Gd2Co2Al (Immm): calculated and measured properties

Volume
- calculated, r2SCAN: 19.21 Å³/atom
- measured: 19.27 Å³/atom (diffraction)